At the PBE level, HfMo4Si3 (hafnium molybdenum silicide) (I4/mcm, tetragonal) shows a density of 8.78 g/cm³, an energy above competing phases of 178 meV/atom, a cohesive energy of 6.01 eV/atom and a states at Fermi level of 0.73 per eV per atom. According to HSE06, tin(II) bromide (SnBr2) (Pnma, orthorhombic) has a computed band gap of 3.45 eV. As measured, it has a band gap of 3.5 eV (single crystal, 300 K, optical absorption).